DFT results

Ir3Ga2Al (space group P4/mmm); PET-MAD-S 1.6 (machine-learned potential) (remark: without LO-TO splitting); highest-frequency Γ mode without LO–TO splitting 377 cm^-1
Y4PSe2S (space group P2/m), point defect Br(S), 1/4 substitution; rev-vdW-DF2 (remark: doubtful: it includes the strain energy of another functional's geometry); ΔE_sub 2.20 eV
SrSnHf2O6 (space group R3); sX-LDA; computed largest energy gap near the Fermi level 3.778 eV; computed gap between the highest occupied and lowest unoccupied levels 3.778 eV
Ba3MnSb2O6 (space group P-3), K substituting for Ba (9-fold site), 1 in 9; r²SCAN; length of lattice vector a 5.876 Å; cell parameter along the c axis 7.005 Å; doped-site bond distance d_avg, averaged over the 9 nearest neighbours 2.963 Å; per-atom volume change ΔV/V0 0.229 %
TiIrGe (space group P-6m2); PET-MAD-S 1.6 (machine-learned potential); single-crystal elastic constant C44 41.20 GPa; Poisson's ratio (Voigt–Reuss–Hill average) 0.349; longitudinal wave velocity of the polycrystalline aggregate 4.497 km s⁻¹; polycrystalline shear wave velocity 2.165 km s⁻¹; elastic Debye temperature θD 292.7 K; vs observed: TiIrGe (Pnma): Debye temperature 399 K (polycrystal, calorimetric, T^3 term of low-temperature specific heat)
SnGeSSe3 (space group Cm), sheet, 1 layer; HSE06+D3(BJ) (remark: doubtful); IP 6.25 eV
Ba2AgZn7 (space group P-4m2); HSE; electronic density of states near the Fermi level (within about 0.4 eV) 0.548 states/eV per atom
MoCoGa(110) slab (space group F-43m), 9.8 Å thick film; r²SCAN; mean NN distance 2.358 Å; film thickness (nucleus to nucleus) 7.997 Å; minimum nearest-neighbour distance 2.322 Å
CdZn5Te6 (space group P3m1), neutral point defect Zn(i), 36-atom supercell, elemental reference states; PET-OMat-S (machine-learned potential); formation energy E_f 1.64 eV
Sc3Pt2Ag3 (space group P-62m); HSE; single-crystal elastic constant C33 124.5 GPa; single-crystal elastic constant C44 43.88 GPa; Poisson's ratio (Voigt–Reuss–Hill average) 0.329; longitudinal wave velocity of the polycrystalline aggregate 4.043 km s⁻¹; polycrystalline shear wave velocity 2.041 km s⁻¹; elastic Debye temperature θD 254.9 K
MgCoZn11 (space group P-1), neutral point defect V(Zn) (next to 1 Co, 1 Mg and 12 Zn), 26-atom supercell, elemental reference states; GGA-PBEsol (remark: doubtful: a label or description may not fit the structure that was computed); formation energy E_f 0.63 eV
Yb2Co3NiSi4 (space group C222); TM (remark: doubtful: it includes the strain energy of another functional's geometry); formation energy per atom -0.76 eV/atom
BaMo3Te3(0001) slab (space group P63/m), 6.8 Å thick film; r²SCAN; work function φ 3.08 eV
RbKSe5(010) slab (space group Cm), 8.4 Å thick film; GGA-PBEsol; specific surface energy 0.23 J m⁻²
HfAgZn (space group P-62m), neutral point defect Ag(Hf), 27-atom supercell, elemental reference states; PET-MAD-S 1.6 (machine-learned potential); formation energy E_f 0.67 eV
Cr2Cu2SbS6 (space group C2/m); M05-2X; net magnetic moment μ 0.45 μB per atom
La4CoTe2(100) slab (space group I4/mmm), 9.7 Å thick film; r2SCAN+rVV10; electronic density of states near the Fermi level (within about 0.2 eV) 0.947 states/eV per atom
Mg2SiO4 (space group Cmc21), point defect Ir(Mg) (4-fold site), 1/12 substitution; N12; total magnetic moment per cell 0.999 μ_B; highest spin moment of any atom 0.713 μ_B
W2Mo2Si6GeC9 (space group Pm), near pair; rev-vdW-DF2; electronic density of states near the Fermi level (within about 0.4 eV) 0.371 states/eV per atom
TaNbVW9 (space group Imm2); r²SCAN; polycrystalline shear wave velocity 2.706 km s⁻¹; elastic Debye temperature θD 357.8 K
WPd4Au (space group Pmmm); HSE; electronic density of states near the Fermi level (within about 0.4 eV) 0.413 states/eV per atom
PrCu2Ge2 (space group I4/mmm); GGA-PBEsol; mean atomic volume 16.9 Å³ per atom
HfSn4Se10 (space group P-3m1), point defect As(Se) (site 3 of 5), 1/30 substitution; HSE06+D3(BJ) (remark: doubtful); computed largest energy gap near the Fermi level 0.764 eV
Nb2CSe2 (space group P-3m1), neutral Nb interstitial, 35-atom cell; TASK; electronic density of states near the Fermi level (within about 0.4 eV) 0.393 states/eV per atom